{"formula": "galena (PbS)", "case": "chlorine replacing sulfur (Cl_S), substitution level 1/16", "xc": "SevenNet-0 (machine-learned potential)", "substitution energy [eV]": -0.82}
{"formula": "wolframite-type MnMoO4", "sg": "P2/c", "case": "(001) surface, 9.9 Å film", "xc": "GGA-PBE", "remark": "not the ground state", "electron affinity [eV]": 4.77}
{"formula": "WMoTe4", "sg": "Cm", "case": "sheet, 1 layer", "xc": "rev-vdW-DF2", "electron affinity [eV]": 3.89}
{"formula": "2H delafossite CuInO2", "case": "neutral missing indium atom (V_In), supercell size: 32 atoms, reference: pure elements", "xc": "SevenNet-0 (machine-learned potential)", "formation energy [eV]": 5.67}
{"formula": "(001) alpha-ZrSi surface", "sg": "Pnma", "case": "thickness t = 5.3 Å", "xc": "GGA-PBEsol", "surface energy [J/m2]": 2.50}
{"formula": "CuAl3", "sg": "P-3m1", "case": "neutral missing copper atom (V_Cu), cell size N_atoms = 36", "xc": "GGA-PBEsol", "mean outward shift of the defect site's first shell of neighbours [Å]": -0.003, "largest shift of a host atom [Å]": 0.076}
{"formula": "orthorhombic Sb2Se3", "sg": "Pnma", "case": "sheet, 1 layer", "observed": "Sb2Se3 (Pnma): electron affinity 4.15 eV", "xc": "HSE06@PBE", "electron affinity [eV]": 4.23}
{"formula": "(11-20) AgAl surface", "sg": "R-3m", "case": "thickness t = 13.3 Å", "xc": "GGA-PBE", "mean distance to the nearest neighbour [Å]": 2.768, "distance between the film's outermost nuclei [Å]": 11.80, "shortest distance between two atoms [Å]": 2.715}
{"formula": "Ga3YN4", "sg": "P-43m", "xc": "GGA-PBEsol", "calculated widest gap near the Fermi level [eV]": 1.364, "calculated gap between filled and empty levels [eV]": 1.364}
{"formula": "SbSBr", "sg": "Pnma", "case": "neutral missing antimony atom (V_Sb), cell size N_atoms = 24", "xc": "PBE+D3(BJ)", "net spin moment of the cell [μB]": 0.999, "largest spin moment on one atom [μB]": 0.144}
{"formula": "Sn4S7O", "sg": "P1", "xc": "MACE-MPA-0+D3(BJ) (machine-learned potential)", "volume [Å³/atom]": 20.6}
{"formula": "MnFe2", "sg": "P-3m1", "xc": "r²SCAN", "density of states within about 0.2 eV of the Fermi level [states/eV per atom]": 0.822, "spin polarisation near the Fermi level [%]": 46.83, "largest spin moment on one atom [μB]": 2.457}
{"formula": "Si4GeC3", "sg": "P-43m", "case": "boron replacing germanium (B_Ge), substitution level 1/4", "xc": "GGA-PBE", "remark": "doubtful", "density of states within about 0.4 eV of the Fermi level [states/eV per atom]": 0.174}
{"formula": "Al2SSe", "sg": "P-6m2", "xc": "HSE", "calculated band gap [eV]": 1.83}
{"formula": "rocksalt SrSe", "observed": "formation enthalpy -385.8 kJ/mol, or -1.999 eV/atom (298 K)", "xc": "GGA-PBEsol", "formation energy [eV/atom]": -2.07}
{"formula": "tetragonal SrTiO3", "sg": "I4/mcm", "case": "(100) surface, 5.6 Å film", "observed": "SrTiO3 (cubic perovskite, Pm-3m): ionisation energy 7.5 eV ((001) face, photoelectron spectroscopy)", "xc": "HSE03", "ionization energy [eV]": 6.29}
{"formula": "ScIn2AlO6", "sg": "R3", "case": "Zn substituting for Al, 1 in 4", "xc": "GGA-PBE", "net spin moment of the cell [μB]": 0.999, "largest spin moment on one atom [μB]": 0.097}
{"formula": "(11-20) MgZnSe2 surface", "sg": "R3m", "case": "thickness t = 6.1 Å", "xc": "GLLB-SC", "calculated band gap [eV]": 4.18}
{"formula": "TlAlPAs", "sg": "P3m1", "case": "(11-20) surface, 4.1 Å film", "xc": "GGA-PBEsol", "electron affinity [eV]": 3.90}
{"formula": "(010) Cu3Al surface", "sg": "P21/m", "case": "thickness t = 6.7 Å", "xc": "PBE+D3", "calculated band gap [eV]": 0.00}
{"formula": "CdI2-type MgBr2", "sg": "P-3m1", "case": "neutral Mg vacancy, under -0.5% of biaxial strain in the (0001) plane, 27-atom cell, Br-rich", "xc": "PBEsol+D3", "remark": "doubtful: it includes the strain energy of another functional's geometry", "formation energy [eV]": 0.71}
{"formula": "NaLiNb2O6", "sg": "R3", "xc": "RPBE", "remark": "doubtful: this method may have relaxed the cell to another structure than the given one", "volume [Å³/atom]": 13.5}
{"formula": "GeAsSe", "sg": "Pnna", "case": "sheet, 1 layer", "xc": "PET-OMAD-S+D3(BJ) (machine-learned potential)", "cleavage energy [J/m2]": 0.55}
{"formula": "Ba2N", "sg": "R-3m", "case": "(11-20) surface, 10.1 Å film", "xc": "GGA-PBEsol", "work function [eV]": 0.46}